Compound; Space group; System; Functional; Volume [Å³/atom]; experiment
Na2NiSn3; P63/mmc; -; DFT-PBE; 24.6; -
cubic Li2AuSn intermetallic; F-43m, no. 216; under 5 GPa pressure; r2SCAN+SOC; 15.8; Li2AuSn (F-43m) at ambient pressure: volume = 16.68 Å³/atom (diffraction)
alpha-Sc; -; -; DFT-PBEsol; 23.6; volume = 24.97 Å³/atom (diffraction)
orthorhombic AgCu2Sn intermetallic; Amm2, no. 38; under biaxial strain of -1.5% in the (100) plane; PET-MAD-S 1.6 (machine-learned potential); 15.5; -
rhombohedral gallium bromide (Ga4Br7); R-3m, no. 166; under biaxial strain of +0.75% in the (0001) plane; DFT (r2SCAN); 32.4; -
rhombohedral strontium lead oxide (SrPbO2); R-3m, no. 166; under 4 GPa pressure; AM05; 16.6; -
K2Na4Mn3O6; C2/c; -; PBE+U; 15.7; -
tetragonal ruthenium nitride (Ru2N); I41/amd, no. 141; -; DFT-PBEsol; 11.1; -
tetragonal zinc aluminum gallium selenide (ZnAlGaSe4); I-4, no. 82; -; DFT-PBEsol; 23.5; -
cubic tin hafnium titanium oxide (Sn2HfTiO6); Fm-3m, no. 225; -; PET-OMAD-S (machine-learned potential); 12.7; -
trigonal CTi2; R-3m, no. 166; under biaxial strain of -1.5% in the (10-10) plane; GFN1-xTB (tight binding); 12.5; -
monoclinic AlB5P6; Cm, no. 8; uniaxial strain ∥ [100]: -1.6%; GFN1-xTB (tight binding); 13.3; -